{"compound": "AlNbO4", "space_group": "Cmmm", "method": "SevenNet-l3i5 (machine-learned potential)", "minimum optical phonon frequency ω_min at the Γ point (imaginary modes negative) [cm-1]": -90.62}
{"compound": "monoclinic ordered Sc₀.₇₅In₀.₂₅N", "space_group": "C2/m", "system": "P = 1.5 GPa", "method": "DFT-PBE", "a-axis length [angstrom]": 10.65, "b-axis lattice constant [angstrom]": 3.231, "c-axis lattice parameter [angstrom]": 5.577, "density [g/cc]": 5.368, "mean nearest-neighbour distance [angstrom]": 2.238, "distance from scandium to the closest atom in its first coordination shell [angstrom]": 2.216}
{"compound": "Tl2Te5", "space_group": "I4/m", "method": "PET-OMat-S (machine-learned potential)", "atomic volume [A^3/atom]": 37}
{"compound": "rhombohedral VBiAl₂O₆", "space_group": "R3", "method": "DFT-r2SCAN", "magnetic moment [Bohr magnetons per atom]": 0.2}
{"compound": "β-tridymite silicon(IV) oxide", "space_group": "P6₃/mmc", "system": "-0.8% equibiaxial strain in (101̄0)", "observed": "unstrained SiO2 (high tridymite, P63/mmc): density = 2.2 g/cm³ (high-temperature form); unstrained SiO2 (high-tridymite, hexagonal, P63/mmc): a = 5.03, c = 8.22 Å", "method": "DFT-r2SCAN", "c-axis lattice parameter [angstrom]": 8.473, "density [g/cc]": 1.984, "mean nearest-neighbour distance [angstrom]": 1.597, "distance from oxygen to the closest atom in its first coordination shell [angstrom]": 1.595, "distance from oxygen to the furthest atom in its first coordination sphere [angstrom]": 1.602, "lattice strain Δd/d_0 of the (101̄0) planes [%]": 0.770}
{"compound": "Li2NF", "space_group": "P-6m2", "system": "at 5 GPa", "method": "r2SCAN+D3(BJ)", "density of states within about 0.2 eV of the Fermi energy [states/eV per atom]": 0.099}
{"compound": "rhombohedral Y₃GaO₆", "space_group": "R3", "method": "DFT-PBE", "remark": "without LO-TO splitting", "maximum zone-center phonon frequency (no LO-TO splitting) [cm-1]": 589}
{"compound": "hexagonal zinc monosulfide (ZnS)", "space_group": "P6₃mc", "observed": "ZnS (4-layer polytype, P63mc): volume = 19.81 Å³/atom (diffraction)", "method": "SevenNet-l3i5 (machine-learned potential)", "atomic volume [A^3/atom]": 20}
{"compound": "tetragonal Th₃Ge₂", "space_group": "P4/mbm", "system": "-2.25% equibiaxial strain in (001)", "method": "rev-vdW-DF2", "density of states within about 0.2 eV of the Fermi energy [states/eV per atom]": 0.907}
{"compound": "SnSiO4", "space_group": "P-3m1", "method": "DFT-PBEsol", "remark": "doubtful", "directionally averaged hole effective mass (harmonic mean) [m_e]": 2.349}
{"compound": "orthorhombic Fe₂CoPtNi₈", "space_group": "Amm2", "method": "EAM (force field)", "modulus of rigidity (Hill average) [GPa]": 70.30, "aggregate Young's modulus Y (VRH) [GPa]": 186.5}
{"compound": "orthorhombic MnFeAu₂", "space_group": "Pmmm", "method": "PET-OMat-S (machine-learned potential)", "remark": "doubtful: it relaxed to a cell whose proportions differ from the given one's by over 8%", "E_f [eV/atom]": 0.1}
{"compound": "cubic Re₂CoGa", "space_group": "Fm3̄m", "method": "MACE-MPA-0 (machine-learned potential)", "E_f [eV/atom]": 0.3}
{"compound": "tetragonal In₂AlP₃", "space_group": "I4̄m2", "method": "DFT-PBE", "modulus of rigidity (Hill average) [GPa]": 35.76, "aggregate Young's modulus Y (VRH) [GPa]": 91.06, "elastic stiffness coefficient c11 [GPa]": 122.8, "elastic stiffness coefficient c12 [GPa]": 28.04, "elastic stiffness coefficient c13 [GPa]": 50.86}
{"compound": "fluorite TiO2", "space_group": "Fm-3m", "observed": "TiO2 (anatase, I41/amd): hole mass = 0.8 m_e", "method": "DFT-PBE", "directionally averaged hole effective mass (harmonic mean) [m_e]": 0.575}
{"compound": "orthorhombic ordered Ge₀.₂₅Si₀.₇₅O₂", "space_group": "Pmmm", "method": "DFT-PBEsol", "remark": "without LO-TO splitting", "maximum zone-center phonon frequency (no LO-TO splitting) [cm-1]": 913}
{"compound": "monoclinic magnesium zirconium trioxide (MgZrO₃)", "space_group": "Cm", "system": "-3.6% equibiaxial strain in (001)", "method": "GLLB-SC", "remark": "doubtful", "CBM effective mass [m_e]": 1.67}
{"compound": "orthorhombic LaYAl₂O₆", "space_group": "Imm2", "method": "DFT-PBEsol", "atomic volume [A^3/atom]": 11}
{"compound": "trigonal ZnAl₂", "space_group": "P3̄m1", "method": "PET-OMat-S (machine-learned potential)", "minimum optical phonon frequency ω_min at the Γ point (imaginary modes negative) [cm-1]": 94.35}
{"compound": "monoclinic ordered NaCl₀.₆I₀.₄", "space_group": "C2/m", "method": "DFT-PBE", "CBM effective mass [m_e]": 0.35}
{"compound": "Mg2SnSiN4", "space_group": "Ama2", "method": "PET-OMat-S+D3(BJ) (machine-learned potential)", "atomic volume [A^3/atom]": 12}
{"compound": "orthorhombic Rb₂MnTe₂", "space_group": "Ibam", "system": "applied [001]–[100] shear of +4.5%", "method": "DFT-PBEsol", "magnetic moment [Bohr magnetons per atom]": 1.0}
{"compound": "HfTiO4", "space_group": "P21/c", "observed": "HfTiO4 (orthorhombic alpha-PbO2 type, disordered, Pbcn): formation enthalpy = -2034 kJ/mol (powder, 298 K, oxide-melt solution calorimetry with tabulated oxide enthalpies)", "method": "DFT (LDA)", "E_f [eV/atom]": -3.7}
{"compound": "cubic Ag₂NiSn", "space_group": "Fm3̄m", "system": "keeping the Cu₂NiSn lattice", "method": "DFT-PBEsol", "mean nearest-neighbour distance [angstrom]": 2.586, "average nearest-neighbor distance at the 8-coordinate Ag site [angstrom]": 2.586}
{"compound": "InAlN2", "space_group": "P3m1", "method": "DFT-PBEsol", "B_0 [GPa]": 162}
{"compound": "rhombohedral WCu", "space_group": "R3̄m", "method": "DFT-PBEsol", "E_f [eV/atom]": 0.4}
{"compound": "Pb4SnS4Se", "space_group": "R3m", "system": "-2.4% biaxial strain in the (11-20) plane, other dimensions held", "method": "DFT-PBE", "total energy per atom referenced to zero strain [meV/atom]": 12.93, "average in-plane stress (σ_xx + σ_yy)/2 (tensile > 0) [GPa]": -3.281}
{"compound": "trigonal Mo₂Sn₂S₇Se", "space_group": "P3m1", "method": "DFT-PBE", "remark": "doubtful: it includes the strain energy of another functional's geometry", "E_f [eV/atom]": -0.3}
{"compound": "PbZnSeTe", "space_group": "R3m", "method": "LAK", "CBM effective mass [m_e]": 0.46}
{"compound": "orthorhombic aluminum orthotantalate (AlTaO₄)", "space_group": "Cmc2₁", "system": "+0.75% equibiaxial strain in (001)", "observed": "unstrained AlTaO4 (C2/m): volume = 11.73 Å³/atom (diffraction)", "method": "MACE-MPA-0 (machine-learned potential)", "atomic volume [A^3/atom]": 12}
{"compound": "goethite (HFeO2)", "space_group": "Pnma", "system": "-0.75% biaxial strain in the (001) plane", "observed": "unstrained HFeO2 (Pnma): volume = 8.55 Å³/atom (298 K, diffraction)", "method": "CHGNet 0.3.0 (machine-learned potential)", "remark": "not the ground state", "atomic volume [A^3/atom]": 9}
{"compound": "tetragonal ordered Sn₀.₅Ge₀.₅S", "space_group": "P4/mmm", "method": "PET-MAD-S 1.6 (machine-learned potential)", "modulus of rigidity (Hill average) [GPa]": 30.26, "aggregate Young's modulus Y (VRH) [GPa]": 76.89, "elastic stiffness coefficient c11 [GPa]": 94.60, "elastic stiffness coefficient c12 [GPa]": 57.87, "elastic stiffness coefficient c13 [GPa]": 15.00, "elastic stiffness coefficient c33 [GPa]": 137.9}